According to revPBE, Na₂TaNbO₆ in R3, No. 146 has an electron effective mass of 0.74 electron masses.

At the PBE+D3(BJ)+SOC level, antifluorite dilithium telluride(111) in Fm3̄m, No. 225 (14.9 Å film) shows a theoretical band gap of 2.41 eV.

At the rev-vdW-DF2 level, a two-dimensional crystal of ZrPtS₂Te₂ in Pm, No. 6 (2 layers) shows a mean distance to the nearest neighbour of 2.554 Å, a height between the outermost atoms of 9.792 Å and a mean spacing of the layers of 6.251 Å.

According to PBE, TaRuN(100) in P4/nmm, No. 129 (4.5 Å film) has a work function of 4.38 eV.

At the SevenNet-l3i5 (machine-learned potential) level, strontium at the lanthanum position (Sr_La) in L12 lanthanum tristannide in Pm3̄m, No. 221 (1 in 8) shows a substitution energy of 0.78 eV.

At the PBE+D3(BJ) level, GaS (gallium monosulfide) in R3̄m, No. 166 shows a volume of 21.5 Å³ per atom. In experiments on GaS (P63/mmc), the volume is 21.57 Å³/atom (diffraction).

At the LAK level, AgZn in R-3m shows a density of states within about 0.4 eV of the Fermi level of 0.256 states/eV per atom.

At the r2SCAN+D3(BJ) level, lead at the aluminum position (Pb_Al) in ordered AlAs₀.₇₅P₀.₂₅ in P4̄3m, No. 215 (1 in 16) shows a net spin moment of the cell of 0.928 μB and a largest spin moment on one atom of 0.101 μB.